{"compound": "MgCdZnO3", "space_group": "P3m1", "method": "GGA-PBEsol", "lowest optical-branch frequency at the BZ center (negative for an imaginary mode) [cm-1]": 58.06}
{"compound": "SnSiSSe3", "system": "atomically thin sheet, +1.2% in-plane biaxial strain", "method": "GGA-PBEsol", "strain energy per atom [meV atom⁻¹]": 3.139, "mean in-plane 2D stress (positive = tensile) [N/m]": 1.177}
{"compound": "Ni3Al7 intermetallic", "space_group": "Im-3m", "method": "DFT-LDA", "average volume per atom [Å3/atom]": 14.0}
{"compound": "HfZrSi4", "space_group": "P2/c", "method": "GGA-PBEsol", "average volume per atom [Å3/atom]": 16.0}
{"compound": "Ti2Ru3RhAl2 intermetallic", "space_group": "P4/mmm", "system": "(001) plane strained biaxially by -2%", "method": "PET-OMAD-S (machine-learned potential)", "strain energy per atom [meV atom⁻¹]": 13.74, "average in-plane stress (tensile positive) [GPa]": -8.073}
{"compound": "SnCdSi2O6", "space_group": "C2/c", "system": "(001) plane strained biaxially by -2.4%", "method": "TPSS", "calculated min. direct gap [eV]": 3.309}
{"compound": "rock-salt SnP", "space_group": "Fm-3m", "method": "revTPSS", "formation energy per atom [eV atom⁻¹]": -0.09}
{"compound": "Ge2HfZrO6", "space_group": "P4/mmm", "method": "HSE06@PBE", "calculated band gap Eg [eV]": 2.75}
{"compound": "gallium scandium nitride GaScN2", "space_group": "Cm", "method": "GGA-PBE", "mean distance between the scandium site and the 4 closest atoms [Å]": 2.095}
{"compound": "Na2AlBC2", "space_group": "P-6m2", "system": "at 4 GPa", "method": "GGA-PBE", "calculated band gap Eg [eV]": 0.00}
{"compound": "Ag3Sb", "space_group": "Pmm2", "system": "-1.6% uniaxial strain along [100]", "method": "r²SCAN", "lattice constant a [Å]": 3.138, "b-axis lattice constant [Å]": 4.739, "lattice parameter c [Å]": 5.274, "ρ [g/cc]": 9.429, "mean nearest-neighbor separation [Å]": 2.925, "shortest Sb–neighbor distance in the first coordination shell [Å]": 2.968, "measured": "Ag3Sb (Pmm2): a = 2.979, b = 4.813, c = 5.215 Å (diffraction, on the paper's own axes); unstrained Ag3Sb (dyscrasite, Pmm2): density 9.74 g/cm³"}
{"compound": "gallium(III) antimonide (GaSb)", "space_group": "P-6m2", "method": "GGA-PBE", "ρ [g/cc]": 6.570, "mean nearest-neighbor separation [Å]": 3.175, "lattice constant a [Å]": 3.323, "lattice parameter c [Å]": 5.060, "mean distance between the gallium site and the 12 closest atoms [Å]": 3.249, "measured": "GaSb (F-43m): density 5.6 g/cm³ (solid at its melting point)"}
{"compound": "manganic chloride (MnCl3)", "system": "atomically thin sheet", "method": "GGA-PBEsol", "net magnetic moment μ [μ_B/atom]": 1.00}
{"compound": "Al4NPAs2", "space_group": "Cm", "system": "+3% biaxial strain in the (001) plane", "method": "r²SCAN", "average volume per atom [Å3/atom]": 19.2}
{"compound": "GaAlP2", "space_group": "P3m1", "system": "-1.5% uniaxial strain along [0001]", "method": "DFT-LDA", "strain energy per atom [meV atom⁻¹]": 2.492, "axial stress under uniaxial loading (tensile positive) [GPa]": -2.621}
{"compound": "vanadium(IV) carbide (VC)", "space_group": "P63/mmc", "system": "relaxed from the NiAs structure type", "method": "GGA-PBE", "density of states at the Fermi energy [states/eV per atom]": 0.780, "Fermi velocity averaged over the Fermi surface [10⁵ m/s]": 2.673, "total energy with respect to the NaCl-type structure [meV atom⁻¹]": 238.1}
{"compound": "MgTeO", "space_group": "R3", "method": "MACE-MPA-0 (machine-learned potential)", "formation energy per atom [eV atom⁻¹]": -1.36}
{"compound": "tantalum sulfide Ta2S5", "space_group": "I4/mmm", "method": "GGA-PBEsol", "formation energy per atom [eV atom⁻¹]": -0.55}
{"compound": "HfTi3O8", "space_group": "P2", "method": "GGA-PBE", "lattice constant a [Å]": 4.671, "b-axis lattice constant [Å]": 5.630, "lattice parameter c [Å]": 5.009, "ρ [g/cc]": 5.674, "mean nearest-neighbor separation [Å]": 1.905, "lattice angle β of the conventional cell [degrees]": 90.72}
{"compound": "calcium magnesium telluride CaMgTe2", "space_group": "P3m1", "system": "(0001) plane strained biaxially by +2.4%", "method": "PBE0@PBE", "calculated band gap Eg [eV]": 3.49}
{"compound": "Nb2TaCN2", "space_group": "P-6m2", "system": "(0001) plane strained biaxially by +1.5%", "method": "GGA-PBEsol", "calculated band gap Eg [eV]": 0.00}
{"compound": "γ-copper monobromide", "method": "GFN1-xTB (tight binding)", "average volume per atom [Å3/atom]": 24.5, "measured": "volume 23.09 Å³/atom (diffraction)"}
{"compound": "GeSb2STe3", "system": "atomically thin sheet", "method": "GGA-PBEsol", "lattice constant a [Å]": 4.100, "mean nearest-neighbor separation [Å]": 2.874, "thickness t measured between outermost atomic centres [Å]": 10.43, "shortest Ge–neighbor distance in the first coordination shell [Å]": 2.775, "d_max from Ge to its first coordination shell [Å]": 2.775}
{"compound": "Ga5As2Sb3", "space_group": "R3m", "system": "(0001) plane strained biaxially by -2%", "method": "GGA-PBEsol", "lattice constant a [Å]": 4.119, "lattice parameter c [Å]": 51.88, "ρ [g/cc]": 5.644, "mean nearest-neighbor separation [Å]": 2.519, "shortest Sb–neighbor distance in the first coordination shell [Å]": 2.575, "d_max from Sb to its first coordination shell [Å]": 2.651}
{"compound": "scandium indium gallium nitride ScIn2GaN4", "space_group": "Cmmm", "system": "under uniaxial strain of +2.25% in the [001] direction", "method": "GGA-PBE", "average volume per atom [Å3/atom]": 12.1}
{"compound": "MoSiC2", "space_group": "P-4m2", "method": "GGA-PBEsol", "lowest optical-branch frequency at the BZ center (negative for an imaginary mode) [cm-1]": 193.0}
{"compound": "tungsten(IV) sulfide (WS2)", "space_group": "P63/mmc", "system": "(0001) plane strained biaxially by +1%", "method": "GFN1-xTB (tight binding)", "remark": "without LO-TO splitting", "maximum zone-center phonon frequency (no LO-TO splitting) [cm-1]": 444, "measured": "unstrained WS2 (P63/mmc): highest zone-centre phonon 438.3 cm⁻¹ (powder, 300 K, infrared reflectance)"}
{"compound": "Nb2Mo4IrPt intermetallic", "space_group": "Pm", "method": "PW91", "average volume per atom [Å3/atom]": 16.3}
{"compound": "tantalum niobium selenide TaNbSe3", "space_group": "P21/m", "method": "GGA-PBE", "calculated band gap Eg [eV]": 0.00}
{"compound": "Al2GaP2As", "space_group": "Cm", "method": "HSE06@PBE", "calculated band gap Eg [eV]": 2.29}
{"compound": "tungsten molybdenum oxide WMoO6", "space_group": "Imma", "system": "(100) plane strained biaxially by -0.5%", "method": "GGA-PBEsol", "strain energy per atom [meV atom⁻¹]": 1.240, "average in-plane stress (tensile positive) [GPa]": -2.157}
{"compound": "Pb2Cs2Cl3Br3", "space_group": "P-4m2", "system": "at a pressure of 1 GPa", "method": "r²SCAN", "directionally averaged hole effective mass (harmonic mean) [m_e]": 0.172}